BaCaZn4 [Immm] | r2SCAN | states at the Fermi level 0.62 per eV per atom
orthorhombic cobalt(IV) oxide (CoO2) [Pbcn] | r2SCAN+U | interband ε2 (0.5 eV) 8.8 | interband ε2 (0.75 eV) 9.6 | interband ε2 (1 eV) 14 | interband ε2 (1.25 eV) 18 | interband ε2 (1.5 eV) 12 | interband ε2 (2 eV) 4.3
KPt2Te3 [R-3m] | r2SCAN+rVV10 | hole mass (in the ab plane) 0.59 m_e | hole mass (along c) 0.49 m_e
tetragonal Ti4AgAu [P4/mmm] | r2SCAN | bulk modulus 133 GPa
tetragonal Sr2PdGa3Ge4 [P-4m2] | r2SCAN | quadrupole coupling size (Pd) 52.7 MHz | highest NQR line (Pd) 15.8 MHz
monoclinic Cu3B2P2O9(HPO4)(OH)2 [Cc] | r2SCAN | bulk over shear modulus 2.09 | longitudinal sound speed 6.84 km/s | transverse sound speed 3.70 km/s | mean sound speed 4.13 km/s | Debye temperature 577 K | minimum lattice thermal conductivity 1.8 W/(m K)
YPt2Si [Pnma] | r2SCAN | energy of formation -1.24 eV per atom
Ba3Zr2S7 [I4/mmm] | GW (G0W0 from r2SCAN) | theoretical band gap 1.56 eV [observed: Ba3Zr2S7 (P42/mnm): band gap 1.28 eV (single crystal, 295 K, photoluminescence peak)]
tetragonal CaPd4 [I4/m] | r2SCAN | elastic constant (C16) -24.1 GPa
La2Ge [P-62m] | r2SCAN | elastic constant (C11) 76.0 GPa | elastic constant (C12) 38.3 GPa | elastic constant (C13) 31.6 GPa | elastic constant (C33) 76.8 GPa | elastic constant (C44) 24.2 GPa
BaCaMgSn2 [I-4m2] | r2SCAN | interband ε2 (3 eV) 17 | interband ε2 (5 eV) 5.0
monoclinic Co4Au2Si7 [C2/m] | r2SCAN | permittivity at 633 nm (ε1) 4.8 | permittivity at 633 nm (ε2) 18
orthorhombic Pd2Pt5Sn [Pbam] | r2SCAN | plasma frequency 3.80 eV | rms Fermi velocity 3.40 ×10⁵ m/s | resistivity times mean free path 13.5 ×10⁻¹⁶ Ω m² | lowest plasma frequency 3.24 eV | highest plasma frequency 4.45 eV | resistivity times mean free path along best axis 10.9 ×10⁻¹⁶ Ω m²
monoclinic K2CrHf2S6 [C2/m] | r2SCAN | mean Bader charge (K) 0.83 e | mean Bader charge (Cr) 1.28 e | mean Bader charge (Hf) 2.26 e | mean Bader charge (S) -1.24 e
orthorhombic TlBi3O4Br2 [Amm2] | r2SCAN | electron mass (along b) 0.28 m_e | electron mass (along a) 0.29 m_e | electron mass (along c) 0.97 m_e
Cs2LiGdCl6 elpasolite | r2SCAN+rVV10 | net moment 0.70 μB per atom
trigonal BaBiAtO6 [P312] | r2SCAN | nearest neighbours (Bi–O) 2.12 Å | nearest neighbours (At–O) 2.17 Å | nearest neighbours (Ba–O) 2.75 Å
hexagonal Rb6ZnO4 [P63mc] | r2SCAN | nearest neighbours (Zn–O) 2.02 Å | nearest neighbours (Rb–O) 2.73 Å
B2 YIr [Pm-3m] | r2SCAN | bulk over shear modulus 2.97 | longitudinal sound speed 4.12 km/s | transverse sound speed 1.99 km/s | mean sound speed 2.23 km/s | Debye temperature 245 K | minimum lattice thermal conductivity 0.61 W/(m K)
RuRh [P-6m2] | r2SCAN | reflectance (450 nm) 72 % | reflectance (550 nm) 73 % | reflectance (633 nm) 75 % | reflectance (650 nm) 74 %
monoclinic Na2CaCeSe4 [P2/m] | r2SCAN+rVV10 | mean Bader charge (Na) 0.86 e | mean Bader charge (Ca) 1.49 e | mean Bader charge (Ce) 1.86 e | mean Bader charge (Se) -1.27 e
monoclinic C8H16N6NiO4 [P21/c] | r2SCAN + spin-orbit coupling | valence spin splitting 0.00 meV | valence spin splitting coefficient α 0.00 eV Å | conduction spin splitting 0.00 meV | conduction spin splitting coefficient α 0.00 eV Å
triclinic TlGdI4 [P-1] | r2SCAN+rVV10 | site moments (Gd) 7.02 μB
orthorhombic Mg3Zr2Ti2 [Cmmm] | r2SCAN | colour CIELAB (L*) 87 | colour CIELAB (a*) -1 | colour CIELAB (b*) 0.00 | colour CIELAB (C*) 1